First-principles data

1. ordered PdGe0.5Si0.5 (Pmn2_1), +2% uniaxial strain along [010]: PET-OMAD-S (machine-learned potential) average volume per atom 15 Å^3/atom
2. O6 Sn1 Sr2 Ti1 (P4/mmm): rigid-ion Morse (force field) average volume per atom 13 Å^3/atom
3. Hf4 Si5 Ti4 (Cmmm), -1.5% biaxial strain in the (001) plane: DFT-PBE average volume per atom 18 Å^3/atom
4. Ba2SrTi3O9 (P4mm), +1.6% biaxial strain in the (001) plane: PET-MAD-S 1.6 (machine-learned potential) average volume per atom 13 Å^3/atom
5. ordered NbAs0.25P0.75 (C2), +0.8% biaxial strain in the (001) plane: SevenNet-0 (machine-learned potential) average volume per atom 17 Å^3/atom
6. ordered Ta0.5Nb0.5O2 (Cmmm), at 12 GPa: DFT-PBEsol average volume per atom 11 Å^3/atom
7. ordered In0.75Al0.25Sb (R3m): DFT-PBEsol average volume per atom 33 Å^3/atom
8. ordered GaP0.75As0.25 (Amm2): DFT (r2SCAN) average volume per atom 21 Å^3/atom
9. C2 Ge5 Pb1 (P3m1): rev-vdW-DF2 average volume per atom 18 Å^3/atom
10. ordered Hf0.5Zr0.5GeO4 (C2/m): MACE-MPA-0 (machine-learned potential) average volume per atom 11 Å^3/atom
11. ordered Hf1.5Zr1.5CN (Pm), +1.6% biaxial strain in the (010) plane: DFT (r2SCAN) average volume per atom 15 Å^3/atom
12. MoSSe (P-6m2), P-6m2 order with 30% unlike pairs: PET-OMat-S+D3(BJ) (machine-learned potential) average volume per atom 19 Å^3/atom
13. hexagonal close-packed V: PET-OMat-S (machine-learned potential) average volume per atom 14 Å^3/atom [experimental value: V (Im-3m): volume 13.86 Å³/atom (diffraction)]
14. bcc Li: PET-OMAD-S (machine-learned potential) average volume per atom 20 Å^3/atom [experimental value: volume 21.61 Å³/atom (293 K, diffraction)]
15. RhNiCuAl (P4mm): DFT-PBEsol average volume per atom 12 Å^3/atom
16. Nb1 O8 Ti1 V2 (Imm2): DFT (LDA) average volume per atom 10 Å^3/atom
17. ordered TiSi0.75Ge0.25 (Cmmm): DFT (LDA) average volume per atom 14 Å^3/atom
18. Ag1 Co1 Cu1 (P3m1): DFT-PBEsol (remark: not the ground state) average volume per atom 13 Å^3/atom
19. LiAg3Cl4 (P-43m): PBEsol+U average volume per atom 24 Å^3/atom
20. In2 N5 Sc2 Y1 (Cm), -1% biaxial strain in the (001) plane: SevenNet-0 (machine-learned potential) average volume per atom 13 Å^3/atom
21. AuCu2Sn3 (Cm), +0.75% biaxial strain in the (001) plane: DFT-PBE average volume per atom 21 Å^3/atom
22. Li3PS4 (I-42m), -1% uniaxial strain along [110]: PET-OMat-S (machine-learned potential) average volume per atom 20 Å^3/atom
23. Al1 O3 Y1 (Imma): SevenNet-0 (machine-learned potential) average volume per atom 10 Å^3/atom [experimental value: Al1 O3 Y1 (P63/mmc): volume 12.34 Å³/atom (diffraction)]
24. ordered PbHf0.5Ti0.5O3 (Fm-3m), +1.5% biaxial strain in the (001) plane: PBE+U average volume per atom 14 Å^3/atom
25. β-quartz GeO2 (P6222), at 8 GPa: optB88-vdW average volume per atom 15 Å^3/atom [experimental value: GeO2 (P42/mnm) at ambient pressure: volume 9.21 Å³/atom (diffraction)]
26. Ba1 Cu1 O3 Sr1 (Imm2), -0.75% biaxial strain in the (001) plane: DFT-PBEsol average volume per atom 16 Å^3/atom
27. ordered Hf0.5Zr0.5SSe (P3m1), +1.2% biaxial strain in the (0001) plane: LDA+SOC average volume per atom 23 Å^3/atom
28. Ge5 Si1 (P3m1): SevenNet-l3i5 (machine-learned potential) average volume per atom 23 Å^3/atom
29. Ga1 N4 Y3 (P-43m): DFT-PBE average volume per atom 17 Å^3/atom
30. In2 O5 Si1 (Pnma): SevenNet-0 (machine-learned potential) average volume per atom 14 Å^3/atom
31. As2 Mg4 O9 (P-3c1): DFT-PBE average volume per atom 10 Å^3/atom
32. Ag2 Ba1 Te4 Zr1 (Cmm2), +1% uniaxial strain along [010]: PET-OMAD-S (machine-learned potential) average volume per atom 33 Å^3/atom